{"formula": "cubic BaFeO3", "expt.": "BaFeO3 (R3m): volume 13.08 Å³/atom (293 K, diffraction)", "xc": "rSCAN", "atomic volume [Å³ per atom]": 12.2}
{"formula": "WAuNi2", "sg": "I-4m2", "xc": "vdW-DF3-opt2", "atomic volume [Å³ per atom]": 13.4}
{"formula": "Sc3Ru2In3", "sg": "P-62m", "xc": "DFT-HSE06", "atomic volume [Å³ per atom]": 19.7}
{"formula": "Y2AuGe", "sg": "Amm2", "xc": "r²SCAN+rVV10", "atomic volume [Å³ per atom]": 23.5}